Computed values

* NiPtCoFe in Pmmm, +4.5% shear, axes [010] and [100]: LDA magnetization M 1.31 μB/atom [lab value: unstrained Fe0.25Co0.25Ni0.25Pt0.25 (alloy, Fm-3m): saturation moment per atom 1.456 μB (50 K, isothermal magnetization curve)]
* Ta4CrC5 in R-3m: PET-OMat-S (machine-learned potential) (remark: without LO-TO splitting) maximum zone-center phonon frequency (no LO-TO splitting) 648 cm⁻¹
* cubic ScN: PET-OMat-S (machine-learned potential) cell volume per atom 11.5 Å3/atom [lab value: volume 10.94 Å³/atom (diffraction)]
* ordered Hf0.25Zr0.75O2 in P-4m2, -2.4% [001] uniaxial strain: PBEsol energy relative to the unstrained structure 6.880 meV atom⁻¹, axial stress under uniaxial loading (tensile positive) -8.319 GPa
* ordered W0.5Mo0.5Te2, free-standing 2D crystal, strained +1.6% along both in-plane axes: HSE06@PBE (remark: doubtful: the k-points may have missed a band edge, or a crossing of bands) ionization energy 4.99 eV
* Sc6HgAlC2 in P4/mmm, -2.25% biaxial strain in the (001) plane, other dimensions held: PBEsol D(E) averaged from about 0.2 eV below to about 0.2 eV above EF 0.660 states/eV per atom, energy relative to the unstrained structure 17.02 meV atom⁻¹, mean in-plane stress σ∥ (positive = tensile) -6.959 GPa
* TiSiO4 in P-3m1, in the unit cell of GeSiO4: WC calculated band gap Eg 3.81 eV
* VZrSi2 in Pmn2_1: LDA (remark: doubtful: differences from other cells or methods may come from unequal k-meshes, smearings or other settings) minimum optical phonon frequency ω_min at the Γ point (imaginary modes negative) 165.5 cm⁻¹
* HFeSe2 in Cmcm: LDA D(E) averaged from about 0.2 eV below to about 0.2 eV above EF 0.777 states/eV per atom, spin polarisation near the Fermi level -56.70 %, largest single-site spin moment (m_max) 1.028 Bohr magnetons
* Zn2SeTe in P3m1: PET-OMat-S (machine-learned potential) (remark: without LO-TO splitting) maximum zone-center phonon frequency (no LO-TO splitting) 196 cm⁻¹
* Ga2In4AsSb5 in P3m1: r²SCAN ΔEf -0.23 eV per atom
* ω-Zr in P6/mmm: r²SCAN Debye temperature from elastic wave velocities 325.5 K [lab value: Debye temperature 306.1 K (polycrystal, from elastic constants, from ultrasonic speeds at about 7-11 GPa)]
* 2H-Si0.5Ge0.5, (0001) plane strained biaxially by +3.6%: r²SCAN energy relative to the unstrained structure 34.19 meV atom⁻¹, mean in-plane stress σ∥ (positive = tensile) 6.769 GPa
* PbCdLi2 in Fm-3m, in the unit cell of Li2CdSb: PBEsol minimum optical phonon frequency ω_min at the Γ point (imaginary modes negative) 76.12 cm⁻¹
* ordered Hg0.5Cd0.5Te in F-43m: rev-vdW-DF2 ΔEf -0.34 eV per atom
* cubic Ti2C, (110) plane strained biaxially by +1.6%: PBE D(E) averaged from about 0.4 eV below to about 0.4 eV above EF 0.532 states/eV per atom
* CaNbAsO6 in P312: PBE isotropic shear modulus μ (Hill approximation) 47.58 GPa, Young's modulus (Voigt–Reuss–Hill average) 123.9 GPa, C11 238.8 GPa, C12 122.7 GPa, C13 51.15 GPa
* ZnSnO3 in R32: LDA cell volume per atom 11.2 Å3/atom
* Mg2Si in Fm-3m, in the unit cell of Mg2Ge: PET-OMAD-S (machine-learned potential) (remark: without LO-TO splitting) maximum zone-center phonon frequency (no LO-TO splitting) 271 cm⁻¹ [lab value: unstrained Mg2Si (Fm-3m): highest zone-centre phonon 266.9 cm⁻¹ (300 K, infrared-active TO mode)]
* AlNiCoFe in P4mm: PBEsol cell volume per atom 11.3 Å3/atom
* Ru3Hf3As2P in P-6, (11-20) plane strained biaxially by +3%: PBE D(E) averaged from about 0.2 eV below to about 0.2 eV above EF 0.532 states/eV per atom
* AuNi4Co2Fe in Pmm2, (100) plane strained biaxially by -2%: PBEsol distance from nickel to the furthest atom in its first coordination sphere 2.618 Å, perpendicular strain ε⊥ along the (100) normal 2.349 %
* Ti4Cu5Ni in P4/mmm, on the lattice of Ti4Co5Ni: LDA (remark: doubtful) magnetization M 0.00 μB/atom
* AlGa2PAs2 in Imm2, (001) plane strained biaxially by -0.5%: mBJ orientationally averaged effective hole mass (harmonic average) 0.264 m_e